Simulation summary

Q: What does LDA give for RhCuTe4 (P2/m) (at 2 GPa)?
A: The density of states within about 0.2 eV of the Fermi level is 0.417 states/eV per atom.

Q: What does PBEsol give for Ba3Mg2As4 (C2/m) (at 6 GPa)?
A: The volume is 25.7 Å³/atom.

Task: estimate the HISS result for Co₂Zn₂Ge (P-3m1).
Answer: lowest optical phonon at the zone centre (negative if imaginary) -90.20 cm⁻¹

Task: estimate the optB86b-vdW result for ordered Sn₀.₅Ge₀.₅S₀.₅Te₀.₅ (Pm) (ε_biax = +1% in the (100) plane).
Answer: volume 28.3 Å³/atom

Task: estimate the mBEEF result for NbPdGa (P63/mmc).
Answer: volume 15.5 Å³/atom

Q: What does PET-OMat-S+D3(BJ) (machine-learned potential) give for cadmium oxide (CdO) (R3m) (uniaxial strain ε = -1% along [0001]) (remark: without LO-TO splitting)?
A: The highest zone-center phonon frequency is 442 cm-1.
In the lab, unstrained CdO (rocksalt, Fm-3m) shows a highest zone-centre phonon of 262 cm⁻¹ (infrared measurements).

Task: estimate the HSE06 result for Al₅GaSn (P4/mmm).
Answer: calculated band gap 0.00 eV

Q: What does r2SCAN give for Zr4PdAg3 (P4/mmm)?
A: The density of states within about 0.2 eV of the Fermi level is 0.980 states/eV per atom.

Q: What does PBEsol give for Zr₄Pt₄PbGeSn₂ (Cm)?
A: The calculated band gap is 0.99 eV.

Task: estimate the rVV10 result for ordered Al₀.₅In₀.₅SiS₃ (Cm) (uniaxial strain ε = +1.2% along [100]).
Answer: lowest optical phonon at the zone centre (negative if imaginary) 58.09 cm⁻¹

Q: What does HISS give for La₂AuGe (Amm2)?
A: The volume is 28.0 Å³/atom.

Task: estimate the r2SCAN result for Cs₂SrGe₂Se₂S₂ (C2/m) (remark: doubtful).
Answer: static dielectric constant 12.9

Task: estimate the PBEsol+SOC result for ordered Ta₀.₅Nb₀.₅Rh₂Al₃ (I4/mmm).
Answer: density of states within about 0.4 eV of the Fermi level 0.375 states/eV per atom

Task: estimate the HSE06 result for ordered In₀.₂₅Ga₀.₇₅P₀.₂₅Sb₀.₅As₀.₂₅ (Pmm2) (uniaxial strain ε = -1% along [001]).
Answer: longest distance from P to its first shell of neighbours 2.563 Å and mean transverse strain 0.317 %

Task: estimate the r2SCAN result for Cs2PbCl2At2 (I4/mmm) (at 1.5 GPa).
Answer: change in volume -8.059 %

Q: What does PET-OMat-S (machine-learned potential) give for WCoAl₅ (P4/mmm)?
A: The formation energy is -0.18 eV/atom.

Q: What does PET-OMAD-S (machine-learned potential) give for TiSi₃C₄ (P3m1)?
A: The volume is 11.0 Å³/atom.

Task: estimate the PBEsol result for ordered KLiSe₀.₅S₀.₅ (Imma).
Answer: static dielectric constant 8.4

Task: estimate the MS-PBEl result for ordered Hf₁.₅Zr₀.₅VN₃ (P-6m2) (cell parameters taken from Hf₃ZrNb₂N₆).
Answer: calculated band gap 0.00 eV

Task: estimate the PBEsol result for LuCu4In (F-43m) (remark: without LO-TO splitting).
Answer: highest zone-center phonon frequency 290 cm-1

Q: What does HSEsol give for Ni₆Ge₂Si (P-6) (remark: doubtful: it relaxed to a cell whose proportions differ from the given one's by over 8%)?
A: The calculated band gap is 0.00 eV.

Task: estimate the r2SCAN result for L12 TiPt₃.
Answer: volume 15.1 Å³/atom
When it is measured, the volume is 14.80 Å³/atom (diffraction).

Q: What does HSE12s give for Co₂LiSn (Fm-3m)?
A: The mean Fermi velocity is 7.554 10⁵ m/s, the Poisson's ratio (Hill average) is 0.239, the longitudinal speed of sound in a polycrystal is 5.639 km/s, the transverse speed of sound in a polycrystal is 3.301 km/s and the elastic Debye temperature is 470.3 K.

Task: estimate the PBEsol+U result for LaFCl₂ (C2/c) (cell parameters taken from TbFCl₂).
Answer: calculated smallest direct gap 4.666 eV

Task: estimate the PBEsol result for Mg2Zn5S7 (R3m).
Answer: hole mass (harmonic mean over directions) 0.492 m_e, shear modulus (Hill average) 27.62 GPa, Young's modulus (Hill average) 73.40 GPa, elastic constant C11 117.4 GPa and elastic constant C12 51.64 GPa

Task: estimate the rVV10 result for iodyl fluoride (IO₂F) (Cc) (ε_biax = +3% in the (010) plane).
Answer: lowest optical phonon at the zone centre (negative if imaginary) 77.62 cm⁻¹

Q: What does PET-OMat-S (machine-learned potential) give for Zr₂AuZn (Pmmm) (remark: without LO-TO splitting)?
A: The highest zone-center phonon frequency is 198 cm-1.

Q: What does PBEsol+D3(BJ) give for CaAgSb (P6₃mc)?
A: The formation energy is -0.76 eV/atom.

Q: What does r2SCAN give for Ca₃BiBrCl₂ (P4/mmm) (remark: without LO-TO splitting)?
A: The highest zone-center phonon frequency is 256 cm-1.

Task: estimate the PBEsol result for Ru₂C (Pnnm).
Answer: density of states within about 0.4 eV of the Fermi level 0.938 states/eV per atom

Task: estimate the SCAN+rVV10 result for 1T-hafnium diselenide (uniaxial strain ε = -1% along [0001]).
Answer: volume 24.8 Å³/atom

Task: estimate the r2SCAN result for CaNa₂SiSTe₃ (Cm) (cell parameters taken from CaAg₂SiSTe₃).
Answer: lowest optical phonon at the zone centre (negative if imaginary) 37.54 cm⁻¹, mean electronic relative permittivity 5.379 and long-wavelength refractive index (mean over directions) 2.319